Computed values

According to HSE06 hybrid DFT, Ag2CdGeSe2Te2 [P1] has an atomic volume of 29.4 Å^3/atom.
According to MACE-MPA-0 (machine-learned potential), Mn2Co4AlSi [C2/m] has an atomic volume of 11.4 Å^3/atom.
At the DFT (PBEsol) level, Pt2La2SiGe3 [Amm2, #38] shows an atomic volume of 20.3 Å^3/atom.
At the PET-OMAD-S (machine-learned potential) level, InPtRh2 [I4/mmm, #139] shows an atomic volume of 15.1 Å^3/atom.
At the r2SCAN meta-GGA level, Zr4Hf2Si3 [Amm2, #38] shows an atomic volume of 19.5 Å^3/atom.
According to SevenNet-0 (machine-learned potential), SnTi2ZrZn2O10 [Cm, #8] has an atomic volume of 12.8 Å^3/atom.
At the DFT-LDA level, AuCu2In4 [C2/m] shows an atomic volume of 19.6 Å^3/atom.
At the MACE-MPA-0 (machine-learned potential) level, CuBa2O2ClBr [Fmm2, #42] shows an atomic volume of 22.4 Å^3/atom.
According to SevenNet-0 (machine-learned potential), WTi4 [P2_1/m, #11] has an atomic volume of 16.7 Å^3/atom.
At the DFT (PBEsol) level, Sr2CaAg3 [P-3m1] shows an atomic volume of 27.0 Å^3/atom.
According to DFT (PBEsol), Fe4Sb4Se3S [P1] has an atomic volume of 17.1 Å^3/atom.
According to SevenNet-l3i5 (machine-learned potential), Ga3Co6Fe [P2_1/m, #11] has an atomic volume of 11.8 Å^3/atom.
At the MACE-MPA-0 (machine-learned potential) level, TiW2Mn [F-43m] shows an atomic volume of 15.0 Å^3/atom.
According to DFT (PBEsol), Sn4RhLa2 [Amm2, #38] has an atomic volume of 26.0 Å^3/atom.
According to r2SCAN meta-GGA, ZnCu2GeS2Se2 [Pmn2_1, #31] has an atomic volume of 20.1 Å^3/atom.
At the PET-OMat-S (machine-learned potential) level, Pt2PdTi3Ge2Si [Amm2, #38] shows an atomic volume of 15.6 Å^3/atom.
According to DFT (PBEsol), NiPdPt2Mn6 [P4mm, #99] (remark: doubtful) has an atomic volume of 13.1 Å^3/atom.
At the r2SCAN meta-GGA level, Ga2Si2O7 [C2/m, #12] shows an atomic volume of 10.4 Å^3/atom.
At the r2SCAN+D4 level, Bi2SeSCl2 [Pmc21] shows an atomic volume of 27.5 Å^3/atom.
According to MACE-MPA-0 (machine-learned potential), double perovskite La2LiSbO6 has an atomic volume of 13.2 Å^3/atom. When it is measured, the volume is 12.81 Å³/atom (diffraction).
At the PET-OMat-S (machine-learned potential) level, Cu2Pd8Fe [C2/m, #12] shows an atomic volume of 14.5 Å^3/atom.
According to r2SCAN meta-GGA, ZnMgAlSbO6 [R3, #146] has an atomic volume of 10.0 Å^3/atom.
At the DFT (PBEsol) level, Co2Fe2NbZr [Imm2, #44] shows an atomic volume of 12.9 Å^3/atom.
According to DFT (PBEsol), Ba4Sr3MgSi4 [Pm] has an atomic volume of 32.6 Å^3/atom.